Simulation summary

- Y$_{2}$O$_{2}$Se (P-3m1), -3% uniaxial strain along [11-20]: PBEsol atomic volume 17 Å^3/atom
- NbRhCo$_{2}$ (P4/mmm): PBEsol electron-phonon resistivity at 300 K 11 uOhm cm
- MgRhPdZn (F-43m): HSE06 (remark: doubtful: it includes the strain energy of another functional's geometry) formation enthalpy -0.7 eV per atom
- ScCu$_{3}$In$_{2}$O$_{6}$ (P-3m1): r2SCAN (remark: doubtful) hole effective mass (harmonic mean over directions) 4.992 m_e
- wurtzite ZnO (P6$_{3}$mc), +0.8% biaxial strain in the (11-20) plane: HSE06 calculated band gap 2.3 eV [measured: unstrained ZnO (P63mc): band gap = 3.37 eV (powder, 10 K, photoluminescence)]
- S (C222$_{1}$): rVV10 (remark: without LO-TO splitting) maximum zone-center phonon frequency (no LO-TO splitting) 525 cm⁻¹ [measured: S (orthorhombic (rhombic), Fddd): highest zone-centre phonon = 477 cm⁻¹ (100 K, Raman-active Ag internal mode, Raman scattering)]
- SrMg$_{5}$ (P6/mmm): vdW-DF2 lowest optical phonon frequency at Γ (imaginary shown as negative) 59.67 cm⁻¹
- HfNiP (P-6m2), -2.4% biaxial strain in the (0001) plane: r2SCAN+SOC calculated band gap 0.0 eV
- Hf$_{4}$SbC$_{2}$As (P-6m2): HSE06 (remark: doubtful: it includes the strain energy of another functional's geometry) formation enthalpy -1.0 eV per atom
- Be$_{4}$Se$_{3}$O (P-43m), +1% uniaxial strain along [110]: r2SCAN atomic volume 14 Å^3/atom
- CdI2-type SiS2 (P-3m1): HSE06+D3(BJ) (remark: doubtful: it includes the strain energy of another functional's geometry) structural energy difference relative to the I-42d form 43.15 meV/atom
- AgAlS$_{2}$ (R-3m): PET-OMat-S+D3(BJ) (machine-learned potential) formation enthalpy -0.8 eV per atom